DFT results

GGA-PBEsol predicts that Ni (space group Fm-3m) (spins alternating (111) planes) has a largest spin moment on one atom of 0.222 μB and an energy relative to the ferromagnetic start of 58.88 meV per Ni atom. In the lab, Ni (Fm-3m) shows an ordered moment of 0.62 μB (for Ni, neutron scattering).

LDA gives GaAl2P3 (space group C222) ((010)-plane biaxial strain: -1%) (remark: doubtful) an electron effective mass of 0.34 electron masses.

r²SCAN predicts that cubic CaZrO3 (space group Pm-3m) (at 1.5 GPa) has a lattice constant a of 4.103 Å, a density of 4.311 g/cm³ and a mean distance to the nearest neighbour of 2.221 Å. In experiments on CaZrO3 (Pm-3m) at ambient pressure, a = 4.02 Å (diffraction). In experiments on CaZrO3 (perovskite type, Pnma) at ambient pressure, the density is 4.621 g/cm³ (X-ray cell volume).

r²SCAN predicts that SnSi2O6 (space group C222) (at 2.5 GPa) has a volume of 15.7 Å³ per atom.

GGA-PBEsol gives ZrTaSi4 (space group C2/m) a volume of 15.5 Å³ per atom.

GGA-PBE gives CoAgSnSb (space group Pmn21) (using the CoAgGaSb cell parameters) a mean distance to the nearest neighbour of 2.614 Å and a mean distance from the Sn site to its 6 nearest neighbours of 2.684 Å.

GGA-PBEsol predicts that WNbCo6 (space group P4/mmm) has a volume of 11.3 Å³ per atom.

PET-OMat-S (machine-learned potential) gives TiV2WN4 (space group Pmm2) ((001)-plane biaxial strain: -1.6%) an energy relative to the unstrained cell of 12.10 meV/atom and a mean in-plane stress, positive in tension of -13.52 GPa.

r2SCAN+SOC gives HfIn3N4 (space group Pm-3m) (remark: doubtful: it includes the strain energy of another functional's geometry) a formation energy of -0.26 eV per atom.

r2SCAN+D3(BJ) predicts that Ga2NP (space group R-3m) has a density of states within about 0.2 eV of the Fermi level of 0.247 states/eV per atom and a mean Fermi velocity of 9.296 10⁵ m/s.

GGA-PBEsol gives RuVSi4 (space group P4/mmm) a formation energy of -0.32 eV per atom.

LDA predicts that ilmenite-type LN (space group R-3) (remark: without LO-TO splitting) has a highest zone-center phonon of 784 cm⁻¹. Experimentally, LiNbO3 (R-3) has a highest zone-centre phonon of 738 cm⁻¹ (powder, Raman scattering).

revTPSS gives Ta3Hf2C5 (space group C2/m) a density of states within about 0.2 eV of the Fermi level of 0.261 states/eV per atom.

GGA-PBE predicts that a sheet of GeS (-0.5% biaxial strain in its plane) has an ionization energy of 5.00 eV.

SCAN predicts that cubic BaPbO3 (space group Pm-3m) has a formation energy of -1.92 eV per atom.

LDA predicts that Mo2S3Se (space group P3m1) has a calculated band gap of 0.75 eV. Experimentally, Mo2S3Se (alloy, P63/mmc) has an optical gap of 1.79 eV (1 layer, photoluminescence).

r2SCAN+D3(BJ) predicts that PbGeAs2 (space group R3m) has a formation energy of 0.07 eV per atom.

GGA-PBEsol gives SnGeTe2 (space group P4/mmm) ((100)-plane biaxial strain: -1%) a lowest optical phonon at the zone centre (negative if imaginary) of -83.15 cm⁻¹.

GGA-PBE predicts that Ga3Al3As5Sb (space group Cm) ((001)-plane biaxial strain: +2%) has a volume of 25.5 Å³ per atom.

GGA-PBEsol predicts that HZO (HfZrO4) (space group Cmmm) ((001)-plane biaxial strain: +3%) has a volume of 13.1 Å³ per atom.

PET-OMat-S+D3(BJ) (machine-learned potential) gives In2AlSbAs2 (space group P3m1) ((0001)-plane biaxial strain: -0.8%) an energy relative to the unstrained cell of 1.104 meV/atom and a mean in-plane stress, positive in tension of -0.794 GPa.

LDA gives lanthanum yttrium oxide (LaYO3) (space group P3m1) (10 GPa) a calculated smallest direct gap of 4.293 eV.

PBE+D3(BJ) predicts that HfSSe (space group P21/m) (+0.8% uniaxial strain along [001]) has a longest distance from Hf to its first shell of neighbours of 2.674 Å and a mean transverse strain of -0.143 %.

PET-OMat-S (machine-learned potential) predicts that PtIrNi2Si2 (space group P3m1) has a volume of 13.4 Å³ per atom.

PBE+D3(BJ) predicts that Zn4S3O (space group P3m1) (+2% biaxial strain in the (0001) plane) has an energy relative to the unstrained cell of 6.370 meV/atom and a mean in-plane stress, positive in tension of 2.745 GPa.

GGA-PBEsol predicts that Tl2SbBi (space group P-4m2) has a density of states within about 0.2 eV of the Fermi level of 0.177 states/eV per atom and a mean Fermi velocity of 5.892 10⁵ m/s.

r²SCAN gives rock-salt mercuric selenide a bulk modulus of 67 GPa. When HgSe (F-43m) is measured, the bulk modulus is 53.8 GPa.

MACE-MPA-0 (machine-learned potential) predicts that ScBiFe2O6 (space group R3) has a bulk modulus of 132 GPa.

GGA-PBEsol predicts that HfZrGe4Si2O16 (space group C2/m) ((001)-plane biaxial strain: -2.25%) has a volume of 9.6 Å³ per atom.

SevenNet-0+D3(BJ) (machine-learned potential) gives rhombohedral indium monoselenide (uniaxial strain ∥ [0001]: -3%, transverse dimensions constant) an energy relative to the unstrained cell of 3.369 meV/atom and a uniaxial stress, positive in tension of -1.503 GPa.

GGA-PBE gives MgZnO2 (space group Pmn21) (uniaxial strain ∥ [001]: -2.4%, transverse dimensions constant) (remark: without LO-TO splitting) a highest zone-center phonon of 616 cm⁻¹.

GGA-PBE gives Fe3CoB4 (space group Imm2) (+1% uniaxial strain along [100]) a density of states within about 0.2 eV of the Fermi level of 0.559 states/eV per atom, a spin polarisation near the Fermi level of -55.11 %, a largest spin moment on one atom of 1.641 μB, an energy relative to the unstrained cell of 0.746 meV/atom and a uniaxial stress, positive in tension of 3.167 GPa.